HSE run on potassium copper zirconium selenide KCuZrSe3 in #63 finished: Eg^HSE06 = 0.91 eV [experimental value: band gap = 0.9 eV (powder, diffuse reflectance)]